| formula | space group | method | remark | result | measured |
|---|---|---|---|---|---|
| AuI | Cmme | r2SCAN+rVV10 | - | density 8.36 g/cm³; energy above competing phases 6 meV/atom; cohesive energy 2.66 eV/atom | AuI (P42/ncm): cohesive energy 501 kJ/mol, or 2.6 eV per atom (heats of formation); AuI (tetragonal, P42/ncm): density 8.25 g/cm³ |
| Cs₃Mn₂GeCl₉ | No. 38 | r2SCAN+rVV10, averaged at 300 K | - | mean hole mass 0.28 mₑ | - |
| Cs₂NbSCl₅ | No. 107 | r2SCAN+rVV10 | - | calculated band gap 2.16 eV | - |
| CsVF₆ | No. 166 | r2SCAN+rVV10 | - | density 3.67 g/cm³; energy above competing phases 8 meV/atom; cohesive energy 4.52 eV/atom | - |
| Ge₂(BO₃)Br | No. 150 | HSE06 | - | calculated least direct gap 4.17 eV | - |
| PrNi₂As₂ | No. 139 | r²SCAN | - | mean linear thermal expansion at 300 K in the full quasi-harmonic approximation by r2SCAN 15.5 10⁻⁶/K; share of the positive part of the expansion at 300 K that modes with a negative Grüneisen parameter cancel, by r2SCAN 0.0 % | - |
| CdSiSe₂S | No. 20 | HSE06 | - | calculated least direct gap 3.25 eV | - |
| ThNiRhH | No. 187 | r²SCAN | the magnetic order is undecided | magnetic moment 0.00 μB/atom | - |
| CaSnGeO₅ | No. 15 | HSE06 | - | formation energy -2.15 eV/atom | - |
| KCu₂NbSe₄ | No. 40 | r2SCAN+rVV10 | - | magnetic moment 0.00 μB/atom | - |
| Mg₂ZnGa₂ | No. 127 | r²SCAN | - | magnetic moment 0.00 μB/atom | - |
| NaWO₃ | No. 221 | r²SCAN | - | volume 11.7 Å³/atom | volume 11.50 Å³/atom (diffraction) |
| CdAs₂O₆ | No. 162 | r²SCAN | - | calculated band gap 3.07 eV | - |
| Ni₄Be₃Si | No. 229 | r²SCAN | - | calculated band gap 0.00 eV | - |
| LiBeBr₃ | No. 20 | r²SCAN | - | electronic permittivity 2.96 | - |
| NaLiCu₂O₄ | No. 2 | PBEsol | - | static dielectric constant 14.6 | - |